{"compound": "rutile HfO₂", "system": "uniaxially strained by -3% along [100]", "method": "HSE", "computed bandgap [eV]": 5.73, "measured": "HfO2 (phase not stated): band gap 5.6 eV (approximate, gate dielectric)"}
{"compound": "orthorhombic InAg₃O₂", "space_group": "Cmme", "system": "under an applied pressure of 4 GPa", "method": "r²SCAN", "longest center-to-vertex distance in the Ag coordination polyhedron [Å]": 2.107, "volume strain εV [%]": -9.910}
{"compound": "cubic AuGaAl", "space_group": "F4̄3m", "system": "with the lattice vectors of CuGaAl", "method": "r²SCAN", "C44 [GPa]": 41.95, "Poisson's ratio (Voigt–Reuss–Hill average)": 0.434, "longitudinal sound velocity vl (polycrystalline) [km/s]": 5.124, "polycrystalline transverse sound velocity [km/s]": 1.746, "Debye temperature (elastic) [K]": 236.1}
{"compound": "tetragonal Mn₃Fe₂Ni₅", "space_group": "P4/mmm", "system": "biaxially strained by +0.75% in the (001) plane", "method": "GGA-PBE", "lattice constant a [Å]": 2.999, "unit-cell edge length c [Å]": 13.51, "volumetric mass density [g/cm³]": 7.790, "average nearest-neighbor distance ⟨dNN⟩ [Å]": 2.506, "shortest center-to-vertex distance in the Ni coordination polyhedron [Å]": 2.459, "longest center-to-vertex distance in the Ni coordination polyhedron [Å]": 2.999}
{"compound": "monoclinic Na₃AgH₄O₄", "space_group": "Cm", "system": "uniaxially strained by -2.25% along [010]", "method": "RPBE", "conduction-band effective mass [mₑ]": 0.44}
{"compound": "trigonal CoPdNi", "space_group": "P3m1", "system": "biaxially strained by -1.5% in the (112̄0) plane", "method": "GGA-PBEsol", "total magnetic moment per atom [μB/atom]": 0.90}
{"compound": "CuAu-ordered CuInS2", "space_group": "P-4m2", "method": "PET-OMAD-S (machine-learned potential)", "Voigt–Reuss–Hill shear modulus [GPa]": 23.55, "E_VRH [GPa]": 63.80, "C11 [GPa]": 118.3, "C12 [GPa]": 39.97, "C13 [GPa]": 62.77, "C33 [GPa]": 89.80}
{"compound": "monoclinic HfPtSe₄", "space_group": "P2/m", "method": "rev-vdW-DF2", "remark": "doubtful: the gap is so narrow that the bands may be crossed or inverted", "computed lowest direct band-gap energy E_dir [eV]": 0.606}
{"compound": "YIn4N5", "space_group": "I4/m", "system": "+1.5% biaxial strain in the (001) plane", "method": "PET-MAD-S 1.6 (machine-learned potential)", "average volume per atom [Å³ per atom]": 13.3}
{"compound": "orthorhombic MnFe₂Pt₂Ni₇", "space_group": "Pmmm", "method": "GGA-PBEsol", "near-Fermi-level density of states (DOS, window half-width ≈ 0.4 eV) [states/eV per atom]": 0.851, "spin polarisation near the Fermi level [%]": -35.52, "largest on-site spin moment [μB]": 3.443}
{"compound": "AgTaO3", "space_group": "Pm-3m", "method": "GGA-PBE", "average volume per atom [Å³ per atom]": 12.8, "measured": "AgTaO3 (R3c): volume 12.10 Å³/atom (diffraction)"}
{"compound": "CuAu-ordered GaAlAs₂", "system": "uniaxially strained by -1% along [001]", "method": "LDA", "remark": "doubtful", "orientationally averaged electronic relative permittivity εr,∞": 11.44}
{"compound": "monoclinic ScYN₂", "space_group": "C2/m", "method": "PET-OMAD-S (machine-learned potential)", "incompressibility [GPa]": 170}
{"compound": "hexagonal WTiO₄", "space_group": "P6̄m2", "method": "r2SCAN+D3(BJ)-ATM", "average volume per atom [Å³ per atom]": 11.4}
{"compound": "monoclinic TiMo₂SnS₈", "space_group": "C2/m", "method": "GGA-PBE", "average volume per atom [Å³ per atom]": 20.9}
{"compound": "CsNiCl3", "space_group": "P63/mmc", "system": "+2.4% uniaxial strain along [0001]", "method": "PBEsol+U", "average volume per atom [Å³ per atom]": 26.1, "measured": "unstrained CsNiCl3 (P63/mmc): volume 25.93 Å³/atom (100 K, diffraction)"}